Formula & Space group & Case & Theory & Remark & Result & experimental value \\
\hline
L10 PdFe & #123 & spins ferromagnetic & PBEsol & - & mean density of states in a window of roughly ±0.4 eV centred on EF 0.744 states/eV per atom; spin polarization near the Fermi level -58.38 %; largest local magnetic moment (spin contribution) 2.869 μB & PdFe (P4/mmm): ordered moment = 3.01 μB (for Fe, extrapolated from room temperature to 0 K, by neutron diffraction) \\
tetragonal ZrNbCN & #123 & P4/mmm order with 33% unlike pairs & PBE & - & mean density of states in a window of roughly ±0.4 eV centred on EF 0.382 states/eV per atom; energy relative to the P4mm ordering with 17% unlike pairs -11.16 meV per atom & - \\
tetragonal Ti2NbW3Al10 & #99 & - & MS2 & - & mean density of states in a window of roughly ±0.4 eV centred on EF 0.480 states/eV per atom & - \\
cubic Fe3N4 & #227 & - & PBE & - & mean density of states in a window of roughly ±0.4 eV centred on EF 0.693 states/eV per atom; spin polarization near the Fermi level -25.33 %; largest local magnetic moment (spin contribution) 1.560 μB & - \\
trigonal In2Al4As4BiP & #156 & at 3 GPa & r2SCAN+SOC & - & mean density of states in a window of roughly ±0.4 eV centred on EF 0.122 states/eV per atom & - \\
monoclinic Si5GeSb8 & #6 & +1% uniaxial strain along [100] & LDA & doubtful & mean density of states in a window of roughly ±0.4 eV centred on EF 0.294 states/eV per atom & - \\
monoclinic VSn3S8 & #10 & -1.5% uniaxial strain along [100] & PBE+D3(BJ) & - & mean density of states in a window of roughly ±0.4 eV centred on EF 0.316 states/eV per atom; spin polarization near the Fermi level 51.42 %; largest local magnetic moment (spin contribution) 0.767 μB; total energy per atom referenced to zero strain 1.785 meV per atom; axial stress under uniaxial loading (tensile positive) -1.807 GPa & - \\
tetragonal ZrNbN2 & #123 & - & PBE & - & mean density of states in a window of roughly ±0.4 eV centred on EF 0.425 states/eV per atom & - \\